DFT results

| Crystal | Space group | System | Method | Remark | Cell volume per atom [A^3/atom] | measured |
|---|---|---|---|---|---|---|
| ZnRh$_{2}$In | Fm-3m | - | r2SCAN meta-GGA | - | 14.9 | - |
| AgInRuH$_{6}$ | P312 | - | DFT (PBEsol) | - | 9.8 | - |
| InGa$_{4}$Sb$_{5}$ | R3m | at 6 GPa | HSE12s | - | 27.4 | - |
| Ba$_{2}$BiTaO$_{6}$ | R-3 | - | PET-MAD-S 1.6 (machine-learned potential) | - | 15.8 | - |
| HgP2 | I4122 | - | PET-MAD-S 1.6 (machine-learned potential) | - | 23.0 | - |
| TiPtSi | Pnma | - | DFT (PBEsol) | - | 14.5 | - |
| Be$_{2}$Zn$_{3}$S$_{2}$Te$_{3}$ | R3m | - | PBE0+SOC | - | 22.8 | - |
| AgCuCdSiSe4 | I-4 | - | DFT-LDA | - | 22.9 | - |
| Ag3Te | Pm-3m | - | r2SCAN meta-GGA | - | 20.1 | - |
| iron(II,III) oxide | Fd-3m | at 5 GPa | DFT-LDA | - | 8.9 | Fe3O4 (Fd-3m) at ambient pressure: volume = 10.56 Å³/atom (diffraction) |
| BeZn3Cd2S4Se2 | P1 | - | PET-OMAD-S (machine-learned potential) | - | 20.8 | - |
| NbV3Ni8 | Immm | +0.5% biaxial strain in the (001) plane | r2SCAN meta-GGA | - | 11.8 | - |
| Zn$_{2}$Al$_{3}$InO$_{8}$ | R-3m | - | r2SCAN meta-GGA | - | 10.2 | - |
| tetragonal Fe2B | I4/mcm | - | HSE06 hybrid DFT | - | 9.5 | volume = 9.24 Å³/atom (diffraction) |
| MgRh$_{2}$In | Fm-3m | - | r2SCAN meta-GGA | - | 15.6 | - |
| La2GeSi | Pmc21 | - | r2SCAN+SOC | - | 26.4 | - |
| PbGe$_{5}$SiC | Pmm2 | - | HSE06 hybrid DFT | - | 21.0 | - |
| TiNb$_{3}$C$_{2}$P$_{2}$ | P3m1 | - | HSE03+SOC | - | 13.1 | - |
| AlSeH | P1 | - | MACE-MPA-0+D3(BJ) (machine-learned potential) | - | 20.0 | - |
| In5As2Sb3 | Imm2 | - | PET-OMat-S (machine-learned potential) | - | 33.7 | - |
| thortveitite-type cobalt pyroarsenate | - | at 15 GPa | r2SCAN meta-GGA | doubtful: the cells may be in different spin or electronic states, so their differences needn't come from the stated change | 10.6 | Co2As2O7 (P-1) at ambient pressure: volume = 11.81 Å³/atom (295 K, diffraction) |
| K2TlBiI4Br2 | P1 | - | r2SCAN meta-GGA | - | 44.9 | - |
| Fe$_{2}$Co | I4/mmm | at 8 GPa | MACE-MPA-0 (machine-learned potential) | - | 11.3 | - |
| akimotoite (magnesium metasilicate) | R-3 | +3% uniaxial strain along [0001] | SOGGA | - | 9.0 | unstrained MgSiO3 (R-3): volume = 8.75 Å³/atom (diffraction) |
| Pt4SiP | R-3m | - | PET-OMat-S (machine-learned potential) | - | 15.8 | - |
| NiCoGe4 | Cmmm | - | r2SCAN meta-GGA | - | 16.8 | - |
| tetragonal hafnium oxide | - | - | MS-B86bl | - | 11.2 | HfO2 (P21/c): volume = 11.53 Å³/atom (diffraction) |
| Ni$_{5}$SbTe$_{2}$ | I4/mmm | at 4 GPa | DFT-LDA | - | 15.2 | - |
| BaSi6N8O | Imm2 | - | r2SCAN meta-GGA | - | 11.9 | - |
| IrNi$_{5}$ | Cmmm | -2.25% biaxial strain in the (010) plane | SevenNet-l3i5 (machine-learned potential) | - | 11.2 | - |
| Ca$_{4}$OS$_{3}$ | Pmn2$_{1}$ | - | BEEF-vdW | - | 25.9 | - |
| tungsten trioxide | P-42$_{1}$m | - | r2SCAN+rVV10 | - | 13.8 | WO3 (P21/c): volume = 13.24 Å³/atom (diffraction) |